First-principles data

Compound	Space group	Case	Method	Mean atomic volume [Å3/atom]	measured
3R-NbS2	R3m	-	PBE+D3(BJ)	18.5	-
Al₆NiCu₂Ru₃	Cmmm	-	PBEsol	12.9	-
Zn₂RbBO₃H₂	R32	-	SCAN	13.9	-
ThGeSe	I4/mmm	-1.2% uniaxial strain along [100]	PBEsol	23.2	-
PbGe2	P-3m1	-	PBE	30.0	-
NbZrN₂	P1̄	-	r2SCAN	11.3	-
tetragonal AuCsCl₃ perovskite	-	-	PBEsol	29.0	volume = 30.49 Å³/atom (diffraction)
Al2AsBi	R3m	-	r2SCAN	27.3	-
Chevrel phase CaMo₆S₈	-	+0.8% uniaxial strain along [0001]	PBEsol	17.8	-
SnGeSb₂Te₅	Cm	+2% uniaxial strain along [001]	PBE	33.8	-
bcc tungsten	-	-1% biaxial strain in the (001) plane	PBE	15.8	unstrained W (Im-3m): volume = 15.85 Å³/atom (diffraction)
Hf₆CN₃	Pm	-	PET-OMAD-S (machine-learned potential)	13.8	-
AgBa₂Sb	Fm3̄m	-	r2SCAN	36.4	-
Sn₂ZrHfS₈	C2/m	-0.5% uniaxial strain along [010]	PBE	24.2	-
PbGe	F4̄3m	-	r2SCAN	31.7	-
InAuCl₄	C2/m	at 0.5 GPa	PET-OMat-S+D3(BJ) (machine-learned potential)	25.2	-
AuNiSi₄	P4/mmm	at 1.5 GPa	PBEsol	15.2	-
terbium arsenide	Fm3̄m	-	SevenNet-0 (machine-learned potential)	25.1	volume = 24.69 Å³/atom (diffraction)
breithauptite (NiSb)	P63/mmc	started as P63/mmc	PBEsol	16.8	volume = 17.22 Å³/atom (diffraction)
B1 niobium monocarbide	-	-	SCAN	11.4	volume = 11.16 Å³/atom (diffraction)
PtBi2	P31m	-1.5% biaxial strain in the (0001) plane	LDA	24.9	unstrained PtBi2 (Pa-3): volume = 25.09 Å³/atom (diffraction)
Mo₂WNbSe₈	Pmm2	-1.5% biaxial strain in the (010) plane	rev-vdW-DF2	20.9	-
B1 sodium iodide	-	-	PBEsol	32.8	volume = 33.90 Å³/atom (diffraction)
Fe₂Cs₃F₇	I4/mmm	-	PBE+U	18.7	-
Rb6AuCuO2	P-6m2	-	PBEsol	33.3	-
Re₂Hf	P6₃/mmc	-0.75% biaxial strain in the (0001) plane	PBEsol	16.7	-
AuLi₂	I4/mcm	-	PBE+D3(BJ)	16.7	-
Bi₂Al₂Li₃	C2/m	-0.8% biaxial strain in the (100) plane	PBEsol	22.7	-
AsAlNSb	R3m	-	PBEsol	20.2	-
Al₃GaInAs₅	R3m	-0.75% biaxial strain in the (0001) plane	PET-MAD-S 1.6 (machine-learned potential)	23.7	-
Ni₈CN	P4/mmm	spins alternating (100) planes	PBE	10.4	-
zinc-blende tin monosulfide	-	-	LDA	31.8	SnS (Pnma): volume = 24.54 Å³/atom (diffraction)